Simulation summary

Compound	Space group	Case	Theory	Remark	Result	measured
MgNiIn	Fddd	(111) face, spin-restricted	DFT-r2SCAN	-	work function Φ 4.15 eV	-
Li<sub>2</sub>Mg<sub>3</sub>Si<sub>2</sub>	R3m	-	DFT-r2SCAN	-	density 1.86 g cm⁻³; energy relative to the most stable decomposition products 11 meV per atom; atomisation energy per atom 2.75 eV per atom	-
Fe8Ga	R-3	(3-2-12) surface	DFT-r2SCAN	-	E<sub>surf</sub> 2.50 J m-2	-
tetragonal MoO<sub>2</sub>	-	-	r²SCAN+U+rVV10	-	average volume per atom 11.5 Å³/atom	volume = 11.02 Å³/atom (diffraction)
AgZn<sub>2</sub>InTe<sub>4</sub>	I-4	temperature: 300, carriers: electrons, doping: 19	DFT-r2SCAN	-	AMSET electron mobility along the second-best axis at 300 K 1034 cm²/Vs; Fröhlich scattering fraction for electrons in the impurity-free crystal at 300 K 98 %; electron POP scattering rate at 300 K (undoped crystal) 16.9 per ps; AMSET carrier mobility at an n-type doping level of 10¹⁹ cm⁻³ and T = 300 K 654 cm²/Vs; electrical conductivity at an electron concentration of 10¹⁹ cm⁻³ and 300 K (AMSET) 1048 S/cm; (S²σ)_max along the best-performing axis (n-type, T = 300 K, AMSET) 7.1 μW/(cm K²)	-
Nb<sub>4</sub>BeC<sub>2</sub>	C2/m	(101) face	RPBE	-	RPBE ΔE<sub>ads</sub>(*N) -3.33 eV	-
Bi<sub>8</sub>Se<sub>9</sub>	R-3m	-	r²SCAN+D4	-	bulk modulus B 32 GPa	-
Ga2Te3	Cc	(010) surface	the study of adsorption in HSE06+D4 (starting from r²SCAN's structures)	at this coverage	adsorption energy ΔE_H calculated with HSE06+D4 0.48 eV	-
Mn<sub>4</sub>Fe<sub>3</sub>Al	Immm	-	DFT-r2SCAN	the magnetic order is undecided	maximum local moment m<sub>max</sub> 3.38 Bohr magnetons; spontaneous magnetization 0.00 T; absolute spin polarisation at the Fermi level 0.00 %; energy gain of the FM state over the most stable alternative spin configuration -97 meV per magnetic atom	-
NbNiSi	Pnma	(210) face, spin-restricted	r²SCAN+rVV10	-	E<sub>surf</sub> 2.64 J m-2	-
TlHP<sub>2</sub>O<sub>7</sub>	P2<sub>1</sub>/c	-	DFT-HSE06	-	computed bandgap energy 4.25 eV	-
Mg<sub>2</sub>TaN<sub>3</sub>	Cmc2<sub>1</sub>	-	DFT-r2SCAN	-	average volume per atom 13.2 Å³/atom	-
Sc2ZrN3	Immm	-	DFT-r2SCAN	-	Wulff shape elongation 1.01; Wulff shape flatness 1; average surface energy γ<sub>avg</sub> of the Wulff particle 1.48 J m-2; formation energy of a 5 nm nanoparticle -1.986 eV per atom; particle sphericity from the Wulff construction 0.81	-
SrAg<sub>2</sub>SiS<sub>4</sub>	I222	-	DFT-r2SCAN	-	lowest energy change on exchanging the positions of two dissimilar atoms 0.90 eV	-
Ga2Si2O7	P21/c	-	r²SCAN+rVV10	-	conduction-band effective mass 0.41 mₑ	-
Hf<sub>4</sub>ZnN<sub>2</sub>	Cmcm	-	DFT-r2SCAN	-	E<sub>form</sub> -1.24 eV per atom	-
Lu<sub>3</sub>TaO<sub>7</sub>	C222<sub>1</sub>	-	DFT-HSE06	-	computed bandgap energy 5.05 eV	-
Y<sub>3</sub>Pd<sub>2</sub>In<sub>3</sub>	Cmcm	-	DFT-r2SCAN	-	average volume per atom 23.7 Å³/atom	-
Ba<sub>4</sub>O<sub>3</sub>	R-3m	(01-18) face	r²SCAN+rVV10	-	E<sub>surf</sub> 0.43 J m-2	-
Ca<sub>3</sub>UO<sub>6</sub>	P2<sub>1</sub>/c	-	DFT-r2SCAN	-	bulk modulus B 113 GPa	-
La<sub>2</sub>Al<sub>17</sub>	R-3m	-	r²SCAN+rVV10	-	Wulff shape elongation 1; Wulff shape flatness 1.008; fractional area of the dominant set of symmetry-equivalent faces on the Wulff polyhedron 20 %; average surface energy γ<sub>avg</sub> of the Wulff particle 1.07 J m-2; formation energy of a 5 nm nanoparticle -0.031 eV per atom; particle sphericity from the Wulff construction 0.98	-
CaBiO<sub>3</sub>	R3	-	DFT-HSE06	-	computed bandgap energy 2.86 eV	-
Pb5Zr2Ti3O15	Cm	-	DFT-r2SCAN	-	bulk modulus B 94 GPa	-
SiTeS	I2<sub>1</sub>2<sub>1</sub>2<sub>1</sub>	-	r²SCAN+rVV10	-	hydrogenic donor binding energy 99.5 meV; orbit radius of a donor electron in the hydrogenic model 8.3 Å; total (electronic + ionic) dielectric constant ε<sub>0</sub> for screening of a point charge 8.7	-
TiTa<sub>2</sub>B<sub>2</sub>	P4/mbm	(301) face	DFT-r2SCAN	-	E<sub>surf</sub> 3.33 J m-2	-
Er<sub>3</sub>CuAl<sub>3</sub>Sn<sub>2</sub>	P-62m	(10-10) face	DFT-r2SCAN	-	work function Φ 3.38 eV	-
Ta<sub>2</sub>N	P-31m	v<sub>N</sub><sup>0</sup>, nitrogen-rich environment	DFT-r2SCAN	-	defect formation enthalpy ΔH<sub>f</sub> 3.43 eV	-
Nb<sub>6</sub>FeRh	Pm-3	(100) face	r²SCAN+rVV10	-	E<sub>surf</sub> 2.89 J m-2	-
SrAlSiN<sub>3</sub>	P2<sub>1</sub>	-	DFT-HSE06	-	computed bandgap energy 4.64 eV	-
Li5SbO5	C2/m	-	DFT-HSE06	-	computed bandgap energy 4.99 eV	-
ordered Ge<sub>0.125</sub>Si<sub>0.875</sub>O<sub>2</sub>	P3<sub>1</sub>21	(01-11) face	DFT-r2SCAN	-	E<sub>surf</sub> 1.31 J m-2	-
AgSbP<sub>2</sub>Te<sub>6</sub>	R-3	-	r²SCAN+rVV10	-	density 5.74 g cm⁻³; energy relative to the most stable decomposition products 82 meV per atom; atomisation energy per atom 2.78 eV per atom	-